First-principles data

With DFT (PBEsol), we obtain for In₃Al₂N₄As (space group R3m) (under biaxial strain of -2% in the (101̄0) plane) a lowest optical phonon at the zone centre (negative if imaginary) of 38.65 cm⁻¹. With HSE06+D3(BJ), we obtain for InAl₂S₃ (space group C2/m) a volume of 22.5 Å³/atom. Calculations on YRh₂PtB (space group P4/mmm) with PET-OMat-S (machine-learned potential) yield a volume of 15.2 Å³/atom. Calculations on Si₄Ge₃Sn (space group Cm) (under biaxial strain of -1% in the (001) plane) with DFT (r2SCAN) yield a density of states within about 0.2 eV of the Fermi level of 0.015 states/eV per atom, an energy relative to the unstrained cell of 2.043 meV/atom and a mean in-plane stress, positive in tension of -1.419 GPa. Calculations on NaLiBaSnO₄ (space group I4̄) with DFT (LDA) (remark: doubtful: it includes the strain energy of another functional's geometry) yield an energy of formation of -2.28 eV/atom. Calculations on Janus SnSSe (space group P3m1) (ε_[112̄0] = +3%, uniaxial) with DD-r2SCANH yield a calculated band gap of 1.54 eV. In the lab, SnSSe (alloy, P-3m1) shows a band gap of 1.59 eV (nanostructure, diffuse reflectance). With MACE-MPA-0 (machine-learned potential), we obtain for L10 MnPt a volume of 15.0 Å³/atom. Experiment gives it a volume of 13.79 Å³/atom (diffraction). Calculations on PbZn3O4 (space group P-4m2) with hybrid DFT (HSE06) yield an energy of formation of -1.27 eV/atom.